DFT results

- TaGeSi [Fdd2], +0.5% uniaxial strain along [100]: PET-OMat-S (machine-learned potential) E_strained − E_unstrained 0.270 meV per atom, uniaxial stress (+ tensile, − compressive) 1.109 GPa
- Pd2CoAl [P3m1], at 2.5 GPa: DFT-PBEsol net magnetization 0.38 μ_B/atom
- LaYAl2O6 [I-42m], ε_[100] = -1.6%, uniaxial: PET-OMat-S (machine-learned potential) mean atomic volume 10.6 Å³/atom
- manganese aluminum (MnAl) [Pm-3m]: DFT-r2SCAN (remark: not the ground state) maximum atom-resolved spin moment 3.166 Bohr magnetons; vs expt.: MnAl (τ, P4/mmm): ordered moment = 1.94 μB (for Mn)
- GeSi3C4 [R3m], at 10 GPa: GFN1-xTB (tight binding) mean atomic volume 10.9 Å³/atom
- InGa3Te2Se2 [P3m1], +1% isotropic strain within the (0001) plane: PET-OMat-S+D3(BJ) (machine-learned potential) E_strained − E_unstrained 1.629 meV per atom, average in-plane stress (tensile positive) 0.876 GPa
- W5MoN6 [P-6m2], under an applied pressure of 10 GPa: DFT-PBE N(E) within ~0.4 eV of E_F 0.515 states/eV per atom
- Cu2SnWO6 [R-3]: PET-MAD-S 1.6 (machine-learned potential) Voigt–Reuss–Hill shear modulus 81.53 GPa, Young's modulus E in the Hill approximation 215.4 GPa, elastic modulus C11 337.6 GPa, elastic modulus C12 170.0 GPa, elastic modulus C13 146.3 GPa, elastic modulus C33 239.0 GPa
- GeSi4 [Imma]: DFT-PBE electron effective mass 0.25 m₀
- SrAuMnAs2 [I-4m2]: DFT-r2SCAN mean atomic volume 22.1 Å³/atom
- calcite-type manganous carbonate: DFT-PBE (remark: not the ground state) net magnetization 1.00 μ_B/atom
- CaGa4O7 [C2/c]: DFT-PBE shortest Ga–X distance (X in the first shell) 1.827 Å, longest Ga bond length in the first coordination shell 1.911 Å
- Sr2CaRu3O9 [P4/mmm]: AM05 N(E) within ~0.4 eV of E_F 0.602 states/eV per atom, spin polarisation of the electronic states near the Fermi level 4.72 %, maximum atom-resolved spin moment 1.182 Bohr magnetons
- ScInO3 [R3c]: DFT-HSE06 calculated band gap 4.45 eV
- WVO4 [Pnc2]: SevenNet-0 (machine-learned potential) Voigt–Reuss–Hill shear modulus 40.31 GPa, Young's modulus E in the Hill approximation 112.0 GPa, Poisson's ratio ν_H in the Hill approximation 0.389, v_L (polycrystal) 5.554 km s⁻¹, isotropic aggregate V_S 2.363 km s⁻¹, Debye temperature from elastic wave velocities 352.8 K
- Lu4Ti3O12 [R-3]: TASK calculated minimum direct band gap 3.542 eV
- Tl2CdGeTe4 [I-42m], +1% uniaxial strain along [001]: DFT-PBEsol a-axis length 8.292 Å, c 7.046 Å, calculated density 7.570 g/cm³, avg. NN distance r_NN 2.859 Å, shortest Ge–X distance (X in the first shell) 2.629 Å, longest Ge bond length in the first coordination shell 2.629 Å; vs expt.: unstrained Tl2CdGeTe4 (I-42m): a = 8.383 Å
- Ce2TeS [P4/mmm]: DFT-PBEsol (remark: doubtful) net magnetization 0.32 μ_B/atom
- GaAlNP [P3m1]: DFT-PBEsol bulk elastic modulus 118 GPa
- CaAu2In [Fm-3m], at the lattice parameters of YAu2In: PW91 N(E) within ~0.2 eV of E_F 0.375 states/eV per atom, average Fermi velocity 9.602 10⁵ m/s
- vanadium oxymonochloride (VOCl) [Pmmn], +2.25% isotropic strain within the (001) plane: DFT (LDA) (remark: doubtful: it relaxed to a cell whose proportions differ from the given one's by over 8%) net magnetization 0.67 μ_B/atom
- trirutile zinc tantalate, ε_[110] = -2.4%, uniaxial: DFT-PBE mean atomic volume 11.7 Å³/atom; vs expt.: unstrained ZnTa2O6 (Pbcn): volume = 11.32 Å³/atom (diffraction)
- MnI2 [C2/m]: PET-OMat-S (machine-learned potential) (remark: doubtful: it includes the strain energy of another functional's geometry) ΔE_f -0.58 eV atom⁻¹; vs expt.: MnI2 (P-3m1): formation enthalpy = -248 kJ/mol (298 K)
- GeSiCSn [P3m1], +1.6% isotropic strain within the (0001) plane: DFT-HSE06 (remark: doubtful: it includes the strain energy of another functional's geometry) E_strained − E_unstrained 14.18 meV per atom